{"formula": "VW2", "sg": "Fmmm", "case": "(001) surface, 6.5 Å film", "xc": "DFT-PBEsol", "work function φ [eV]": 4.97}
{"formula": "GaInSe2", "sg": "R3m, #160", "xc": "PBE0@PBE", "calculated VBM–CBM gap [eV]": 1.60}
{"formula": "TiGeO4 (100) surface", "sg": "Imm2, #44", "case": "5.6 Å thick layer", "xc": "DFT-PBEsol", "CBM depth below vacuum [eV]": 4.05}
{"formula": "ZrTiCoSi2", "sg": "I-4m2", "case": "(100) surface, 3.8 Å film", "xc": "DFT-r2SCAN", "remark": "doubtful", "work function φ [eV]": 3.62}
{"formula": "monoclinic lithium zirconium oxide", "xc": "DFT-PBE", "lattice parameter a [angstrom]": 5.454, "unit-cell parameter b [angstrom]": 9.076, "unit cell dimension c [angstrom]": 5.454, "ρ_calc [g/cm^3]": 4.084, "mean nearest-neighbour (NN) spacing [angstrom]": 2.082, "β (conventional cell) [degrees]": 112.7, "experiment": "a = 5.427, b = 9.031, c = 5.423 Å (powder X-ray diffraction, on the paper's own axes), density = 4.15 g/cm³"}
{"formula": "TaVH", "sg": "Cm", "xc": "DFT-PBEsol", "lattice parameter a [angstrom]": 4.597, "unit-cell parameter b [angstrom]": 3.212, "unit cell dimension c [angstrom]": 4.473, "ρ_calc [g/cm^3]": 11.71, "mean nearest-neighbour (NN) spacing [angstrom]": 1.825, "β (conventional cell) [degrees]": 90.20}
{"formula": "ZrHfSi2 (010) surface", "sg": "Pmc21, #26", "case": "15.9 Å thick layer", "xc": "PW91", "work function φ [eV]": 3.89}
{"formula": "SnGeSb2", "sg": "I-42d", "case": "(110) surface, 11.5 Å film", "xc": "DFT-r2SCAN", "remark": "doubtful: it includes the strain energy of another functional's geometry", "γ_surf [J m-2]": 0.30}